Computed values

Experimentally, Ir (Fm-3m) has a volume of 14.15 Å³/atom (diffraction). At the TPSS level, hcp Ir shows a cell volume per atom of 14.4 Å3/atom. According to EAM (force field), Zr2AgNi (P4/mmm) (remark: doubtful: it relaxed to a cell whose proportions differ from the given one's by over 8%; without LO-TO splitting) has a highest-frequency Γ mode without LO–TO splitting of 224 cm⁻¹. At the PET-OMat-S (machine-learned potential) level, orthorhombic ZrScPb₂ (Pmmm, orthorhombic) shows a heat of formation of -0.21 eV/atom. At the DFT (PBEsol) level, hexagonal Ta₅VN₆ (P-62m, hexagonal) shows a D(E) averaged from about 0.4 eV below to about 0.4 eV above E_F of 0.158 states/eV per atom. According to DFT (PBE), tetragonal Ta₂Co (I4/mcm, tetragonal) (remark: doubtful: it includes the strain energy of another functional's geometry) has a heat of formation of -0.23 eV/atom. Experiment gives unstrained CuAlS2 (I-42d) a band gap of 3.4 eV. At the PW91 level, chalcopyrite CuAlS₂ (+2% strain along [001], no Poisson relaxation) shows a computed smallest direct gap of 1.542 eV. At the optB88-vdW level, tetragonal InBi (P4/nmm, tetragonal) shows a D(E) averaged from about 0.2 eV below to about 0.2 eV above E_F of 0.271 states/eV per atom. According to r2SCAN meta-GGA, W2Si3Ge (Amm2) (+1.6% biaxial strain in the (001) plane) has a cell volume per atom of 14.2 Å3/atom. According to MACE-MPA-0 (machine-learned potential), LuScO3 (R3m) has a C44 of 69.61 GPa, a Poisson's ratio ν_H in the Hill approximation of 0.323, a longitudinal sound velocity v_l (polycrystalline) of 5.920 km/s, an isotropic aggregate V_S of 3.028 km/s and a Debye temperature from elastic wave velocities of 426.7 K. Experiment gives HgBr (I4/mmm) a volume of 30.00 Å³/atom (diffraction). According to MACE-MPA-0+D3(BJ) (machine-learned potential), HgBr (I4/mmm) has a cell volume per atom of 31.6 Å3/atom. At the optB86b-vdW level, monoclinic Sb₄S₃Te₃ (C2/m, monoclinic) (+2% equibiaxial strain in (001)) shows a cell volume per atom of 29.9 Å3/atom. At the r2SCAN meta-GGA level, trigonal FeRhNi₂ (P3m1, trigonal) shows a D(E) averaged from about 0.2 eV below to about 0.2 eV above E_F of 1.068 states/eV per atom, a mean Fermi speed of 2.831 10⁵ m/s, an electron spin polarization in an energy window around E_F of -68.17 % and a maximum local spin moment of 3.008 μB. According to SevenNet-0 (machine-learned potential), monoclinic TiNb₇ (P2/m, monoclinic) has a cell volume per atom of 18.1 Å3/atom. At the PET-OMAD-S (machine-learned potential) level, GeSb2Te4 (R-3m) (+0.5% biaxial strain in the (10-10) plane) shows a cell volume per atom of 28.9 Å3/atom. According to DFT (PBE), MgSnN2 (R3m) (at 7.5 GPa) has an a-axis length of 3.375 Å, a lattice parameter c of 16.61 Å, a ρ of 5.200 g cm⁻³, an avg. NN distance r_NN of 2.029 Å, a minimum first-shell distance around Sn of 1.989 Å and a longest center-to-vertex distance in the Sn coordination polyhedron of 2.124 Å. According to DFT (PBE), orthorhombic Fe₂Ni₂O (Cmmm, orthorhombic) (uniaxial strain ∥ [001]: +1.5%) has a net spin moment of 1.50 μB/atom. As measured, unstrained AlAs (F-43m) has a smallest direct gap of 3.02 eV. According to GW (G₀W₀@PBEsol), wurtzite AlAs (using the GaAs cell parameters) has a computed smallest direct gap of 2.607 eV. According to DFT (PBE), PtGe (F-43m) (on the lattice of SnGe) (remark: without LO-TO splitting) has a highest-frequency Γ mode without LO–TO splitting of 114 cm⁻¹. At the DFT (PBEsol) level, monoclinic LaYTa₂O₈ (C2, monoclinic) shows a computed smallest direct gap of 4.071 eV. According to DFT (PBE), Hf3Ni7C2 (P63/mmc) has a cell volume per atom of 12.0 Å3/atom. According to DFT (PBE), a two-dimensional (2D) nanosheet of Zr₄SSe₇ (in-plane ε_xx = ε_yy = +1.5%) has a CBM depth below vacuum of 5.10 eV. According to DFT (PBE), rhombohedral Li₆SbBi (R-3m, rhombohedral) has a heat of formation of -0.60 eV/atom. At the DFT (PBE) level, HfNbSi2 (Pmc21) shows a cell volume per atom of 16.3 Å3/atom. At the r2SCAN+rVV10 level, orthorhombic HfTiSiGe (Pmm2, orthorhombic) (remark: doubtful: it includes the strain energy of another functional's geometry) shows a heat of formation of -0.47 eV/atom.